Crystal; Space group; expt.; Method; Remark; Result
BiGdLi4O6; #5; -; HSE06; -; "calculated smallest direct gap 3.45 eV; calculated band-gap energy (incl. SOC) 3.29 eV"
AgF8IrNa2; #10; -; HSE06; -; calculated smallest direct gap 1.84 eV
AgCr2FeO8; #164; -; HSE06; -; calculated smallest direct gap 2.20 eV
C2MgMnO6; #148; -; GW (G0W0@r2SCAN); -; "calculated smallest direct gap 7.05 eV; calculated band-gap energy (incl. SOC) 6.99 eV; VBM quasiparticle weight Z 0.77; quasiparticle residue at the bottom of the conduction band 0.80"
Fe2O6PaTi; #1; -; HSE06; -; "calculated smallest direct gap 2.17 eV; calculated band-gap energy (incl. SOC) 2.08 eV"
FrO2PtRb2; #58; -; HSE06; -; calculated smallest direct gap 1.71 eV
F5Li4MnO; #12; -; HSE06; -; calculated smallest direct gap 4.12 eV
Cl10Gd6Ir; #2; -; HSE06; -; "calculated smallest direct gap 0.68 eV; calculated band-gap energy (incl. SOC) 0.54 eV"
ClI3Ti2; #31; -; HSE06; -; "calculated smallest direct gap 2.63 eV; calculated band-gap energy (incl. SOC) 2.48 eV"
C10H13ClN3O3P; #2; -; HSE06; -; "calculated smallest direct gap 4.16 eV; calculated band-gap energy (incl. SOC) 4.14 eV"
Cl6CuTc; #12; -; r2SCAN+U+rVV10; -; calculated smallest direct gap 0.72 eV
Ca2CeP4Zr; #10; -; HSE06; -; "calculated smallest direct gap 0.39 eV; calculated band-gap energy (incl. SOC) 0.38 eV; calculated Eg^dir (with SOC) 0.38 eV"
AcKLi2Sb2; #164; -; HSE06; -; "calculated smallest direct gap 1.75 eV; calculated band-gap energy (incl. SOC) 0.98 eV; calculated Eg^dir (with SOC) 1.61 eV"
Hg2I3Cl; Pmm2; -; HSE06; -; "calculated smallest direct gap 1.87 eV; calculated band-gap energy (incl. SOC) 1.60 eV; calculated Eg^dir (with SOC) 1.60 eV"
Cs3Y2Br9; R-3c; -; HSE06; -; "calculated smallest direct gap 5.09 eV; calculated band-gap energy (incl. SOC) 5.06 eV"
O11SrTa4; #182; -; HSE06; -; "calculated smallest direct gap 5.21 eV; calculated band-gap energy (incl. SOC) 4.88 eV; calculated Eg^dir (with SOC) 5.07 eV"
LiNdO6Ti2; #26; -; HSE06; 4f levels left out; calculated smallest direct gap 4.81 eV
BaO6PtRh; #149; -; HSE06; -; calculated smallest direct gap 0.62 eV
In2S2Se2Zn; #5; -; r2SCAN+rVV10; -; calculated smallest direct gap 1.63 eV
Ca3Al3SbSi2O14; P321; -; HSE06; -; "calculated smallest direct gap 6.12 eV; calculated band-gap energy (incl. SOC) 5.99 eV; calculated Eg^dir (with SOC) 6.12 eV"
Ag2IrO6Sr2; #12; -; HSE06; -; calculated smallest direct gap 1.39 eV
Sr2LaNbO6; C2/m; -; r2SCAN; -; calculated smallest direct gap 3.91 eV
C16H13ClO3; #2; -; HSE06; -; "calculated smallest direct gap 3.40 eV; calculated band-gap energy (incl. SOC) 3.30 eV"
K2Li2NpSe4; #12; -; HSE06; -; calculated smallest direct gap 2.33 eV
Rb3UO4; Cmmm; -; r2SCAN+U; -; "calculated smallest direct gap 1.89 eV; calculated band-gap energy (incl. SOC) 1.77 eV"
CrO4Ta; #14; CrO4Ta (alloy, P42/mnm): band gap = 2.82 eV (UV-vis diffuse reflectance); HSE06; -; "calculated smallest direct gap 3.53 eV; calculated band-gap energy (incl. SOC) 3.47 eV"
AcInLi2O4; #121; -; HSE06; -; "calculated smallest direct gap 4.24 eV; calculated band-gap energy (incl. SOC) 4.01 eV; calculated Eg^dir (with SOC) 4.01 eV"
Cl5Nb; #14; Cl5Nb (C2/m): band gap = 2.7 eV; HSE06; -; "calculated smallest direct gap 3.46 eV; calculated band-gap energy (incl. SOC) 3.43 eV"
Pb3Cr2(PO4)4; P21/c; -; HSE06; -; "calculated smallest direct gap 4.75 eV; calculated band-gap energy (incl. SOC) 4.69 eV"
Cs2Li2S4Si; #2; -; HSE06; -; "calculated smallest direct gap 4.38 eV; calculated band-gap energy (incl. SOC) 4.30 eV"
C10H8ClN3O4; #4; -; HSE06; -; "calculated smallest direct gap 3.63 eV; calculated band-gap energy (incl. SOC) 3.59 eV"
F6LiNiZn; #102; -; HSE06; -; calculated smallest direct gap 2.78 eV